- Cu2ZnPbS4 in I-42m: PET-OMAD-S (machine-learned potential) softest optical mode frequency at q = 0 (negative if unstable) 69.94 cm⁻¹
- rock-salt CrN in Fm-3m: PET-OMat-S (machine-learned potential) (remark: not the ground state) isotropic shear modulus μ (Hill approximation) 136.0 GPa, E_VRH 332.8 GPa, second-order elastic constant C11 452.8 GPa, second-order elastic constant C12 74.26 GPa, second-order elastic constant C44 108.8 GPa, νH 0.223 [expt.: Young's modulus = 400 GPa (298 K); CrN (Fm-3m): C11 = 540 GPa (film, X-ray diffraction strain analysis of a polycrystalline coating), Poisson's ratio = 0.22 (film)]